Calculated properties

With DD-r²SCANH with spin-orbit coupling, we obtain for BaGa<sub>2</sub>Te<sub>4</sub> (#66) a calculated band-gap energy of 1.19 eV.
Calculations on GdTi<sub>4</sub>C<sub>2</sub>O<sub>4</sub> (#63) with DFT (r2SCAN) yield a calculated band-gap energy of 0.00 eV.
Calculations on IrSn₁₄Ti₄SbO₄₀ (No. 2) with r²SCANh yield a calculated band-gap energy of 1.94 eV.
With GW (G0W0@r²SCAN), we obtain for InVO4 (Cmcm) a calculated band-gap energy of 5.37 eV.
With HSEsol, we obtain for Na<sub>2</sub>Ba<sub>3</sub>H<sub>4</sub>SBr<sub>2</sub> (#139) a calculated band-gap energy of 3.50 eV.
With r²SCAN+rVV10, we obtain for NH<sub>4</sub>CsAg<sub>2</sub>Cd<sub>2</sub>I<sub>8</sub> (#16) a calculated band-gap energy of 2.79 eV.
With hybrid DFT (HSE06), we obtain for arsenic pentoxide (As<sub>2</sub>O<sub>5</sub>) (#52) a calculated band-gap energy of 3.95 eV.
With hybrid DFT (HSE06), we obtain for tin disulfide (SnS<sub>2</sub>) (#165) a calculated band-gap energy of 2.38 eV. Experimentally, SnS2 (P-3m1) has a band gap of 2.28 eV (single crystal, p-type, halogen-free vapor transport, 5% excess sulfur).
With rev-vdW-DF2, we obtain for PtGe<sub>2</sub>Te<sub>2</sub>I<sub>2</sub>Br<sub>2</sub> (#164) a calculated band-gap energy of 0.64 eV.
With hybrid DFT (HSE06), we obtain for Ti<sub>3</sub>GeO<sub>8</sub> (#21) a calculated band-gap energy of 3.96 eV.
With hybrid DFT (HSE06), we obtain for Tl<sub>3</sub>BaV<sub>5</sub>O<sub>15</sub> (#2) a calculated band-gap energy of 3.63 eV.
With hybrid DFT (HSE06), we obtain for Hf<sub>15</sub>OsO<sub>32</sub> (#1) a calculated band-gap energy of 2.70 eV.
Calculations on GaAl3O6 (Ia-3) with DFT (r2SCAN) yield a calculated band-gap energy of 5.09 eV. Experiment gives GaAl3O6 (alloy, R-3c) a band gap of 7.88 eV (film, XPS energy-loss onset).
Calculations on Ca5MgO6 (P-3m1) with DFT (r2SCAN) yield a calculated band-gap energy of 4.29 eV.
With r²SCAN+U, we obtain for FeThO3 (Pnma) a calculated band-gap energy of 2.87 eV.
Calculations on Cu2ZnGeSe4 (I-4) with hybrid DFT (HSE06) yield a calculated band-gap energy of 1.09 eV. Measurements on it find a band gap of 1.38 eV (powder, diffuse reflectance).
With hybrid DFT (HSE06), we obtain for titanyl sulfate (TiO(SO<sub>4</sub>)) (#15) a calculated band-gap energy of 4.31 eV.
With DFT (r2SCAN), we obtain for NaSbO3 (Fd-3m) a calculated band-gap energy of 2.48 eV. Measurements on NaSbO3 (ilmenite, R-3) find a band gap of 3.6 eV.
With hybrid DFT (HSE06), we obtain for indium(I) chloride (InCl) (#129) a calculated band-gap energy of 2.15 eV.
Calculations on Tl<sub>2</sub>CaTe<sub>2</sub> (#164) (start: r²SCAN) with GW (G0W0@r²SCAN) yield a calculated band-gap energy of 1.15 eV.
Calculations on BaNb2O6 (P4) with DFT (r2SCAN) yield a calculated band-gap energy of 2.96 eV. Measurements on BaNb2O6 (C2221) find a band gap of 3.77 eV (powder, diffuse reflectance).
With DFT (r2SCAN), we obtain for Ta<sub>2</sub>Nb<sub>2</sub>SnC<sub>2</sub> (#194) (non-spin-polarized) a calculated band-gap energy of 0.00 eV.
With hybrid DFT (HSE06), we obtain for Cs2HfTe3 (P21/c) a calculated band-gap energy of 0.83 eV.
Calculations on Ti<sub>2</sub>PSe<sub>2</sub> (#166) with DFT (r2SCAN) yield a calculated band-gap energy of 0.00 eV.
Calculations on Si<sub>4</sub>B<sub>4</sub>O<sub>7</sub>N<sub>4</sub>H<sub>2</sub> (#2) with DFT (r2SCAN) yield a calculated band-gap energy of 5.00 eV.
With hybrid DFT (HSE06), we obtain for NaScTi<sub>2</sub>Se<sub>2</sub>S<sub>4</sub> (#12) a calculated band-gap energy of 1.11 eV.
Calculations on Ir<sub>2</sub>SnSb<sub>4</sub>Te (#58) with G0W0 with spin-orbit coupling yield a calculated band-gap energy of 0.76 eV.
Calculations on Ca<sub>4</sub>Al<sub>6</sub>S<sub>13</sub> (#217) with hybrid DFT (HSE06) yield a calculated band-gap energy of 4.44 eV.
With hybrid DFT (HSE06), we obtain for Ba<sub>3</sub>InN<sub>3</sub> (#176) a calculated band-gap energy of 1.05 eV.
With r²SCAN+rVV10, we obtain for YAg<sub>5</sub>Te<sub>4</sub> (#15) a calculated band-gap energy of 1.10 eV.
Calculations on Cu₂HgSnTe₄ (Pnma, #62) with DFT (PBEsol) yield a calculated band-gap energy of 0.00 eV.
Calculations on KMo<sub>2</sub>O<sub>4</sub> (#15) with hybrid DFT (HSE06) yield a calculated band-gap energy of 0.95 eV.